CaPbTe2 (P4/mmm) by MACE-MPA-0 (machine-learned potential) -> elastic constant C44 15.89 GPa, Poisson's ratio (Hill average) 0.256, longitudinal speed of sound in a polycrystal 3.284 km/s, transverse speed of sound in a polycrystal 1.880 km/s, elastic Debye temperature 191.2 K
ordered ZnS0.8Se0.2 (I-4) by SevenNet-0+D3(BJ) (machine-learned potential) -> elastic constant C44 39.81 GPa, highest zone-centre vibration of the computed cell 292.5 cm⁻¹, Poisson's ratio (Hill average) 0.329, longitudinal speed of sound in a polycrystal 5.040 km/s, transverse speed of sound in a polycrystal 2.545 km/s, elastic Debye temperature 312.5 K
AgHg2GaS4 (I-42m) by DFT (PBEsol) -> elastic constant C44 25.18 GPa, highest zone-centre vibration of the computed cell 326.2 cm⁻¹, Poisson's ratio (Hill average) 0.372, longitudinal speed of sound in a polycrystal 3.766 km/s, transverse speed of sound in a polycrystal 1.700 km/s, elastic Debye temperature 200.2 K
LiAgAlGaS4 (I-4) by PET-OMAD-S+D3(BJ) (machine-learned potential) -> elastic constant C44 27.76 GPa, highest zone-centre vibration of the computed cell 448.9 cm⁻¹, energy of mixing from LiAgAl2S4 and LiAgGa2S4 in the I-4 structure 2.667 meV/atom, Poisson's ratio (Hill average) 0.351, longitudinal speed of sound in a polycrystal 4.943 km/s, transverse speed of sound in a polycrystal 2.369 km/s
HfTi7C4N4 (R3m) by PET-OMat-S (machine-learned potential) -> elastic constant C44 172.0 GPa, Poisson's ratio (Hill average) 0.230
La4CuZn (P4/mmm) by MACE-MPA-0 (machine-learned potential) -> elastic constant C44 16.94 GPa, Poisson's ratio (Hill average) 0.300, longitudinal speed of sound in a polycrystal 2.888 km/s, transverse speed of sound in a polycrystal 1.542 km/s, elastic Debye temperature 166.1 K
Cs2AgBiCl6 (I4/m) by PET-OMAD-S (machine-learned potential) -> elastic constant C44 4.36 GPa, Poisson's ratio (Hill average) 0.386, longitudinal speed of sound in a polycrystal 2.923 km/s, transverse speed of sound in a polycrystal 1.258 km/s, elastic Debye temperature 135.6 K
CsCo2P2 (I4/mmm) by MACE-MPA-0 (machine-learned potential) -> elastic constant C44 33.02 GPa, Poisson's ratio (Hill average) 0.266, longitudinal speed of sound in a polycrystal 4.409 km/s, transverse speed of sound in a polycrystal 2.488 km/s, elastic Debye temperature 303.2 K
VPd3 (P63/mmc) by SevenNet-l3i5 (machine-learned potential) -> elastic constant C44 30.23 GPa, Poisson's ratio (Hill average) 0.377, longitudinal speed of sound in a polycrystal 4.714 km/s, transverse speed of sound in a polycrystal 2.094 km/s, elastic Debye temperature 286.4 K; vs expt.: VPd3 (I4/mmm): longitudinal speed of sound 5.14 km/s (by ultrasonic measurement, on a polycrystal), transverse speed of sound 2.664 km/s (polycrystal, ultrasonic)
RbAuO (I4/mmm) by DFT (PBEsol) -> elastic constant C44 7.25 GPa, Poisson's ratio (Hill average) 0.313, longitudinal speed of sound in a polycrystal 2.569 km/s, transverse speed of sound in a polycrystal 1.340 km/s, elastic Debye temperature 155.8 K
Fe2Co5Ni3 (P3m1) by MACE-MPA-0 (machine-learned potential) -> elastic constant C44 45.86 GPa, Poisson's ratio (Hill average) 0.342
ZrMo2N3 (P63/mcm) by PET-OMat-S (machine-learned potential) -> elastic constant C44 208.5 GPa, Poisson's ratio (Hill average) 0.271